Computed values

Q: What does PBEsol give for PtSeS in P21/c, no. 14?
A: The volume is 21 Å3/atom.

Measurements on AgTlSe (Pnma) find a volume of 25.11 Å³/atom (diffraction).
Q: What does PET-OMAD-S (machine-learned potential) give for AgTlSe in Pnma, no. 62?
A: The volume is 23 Å3/atom.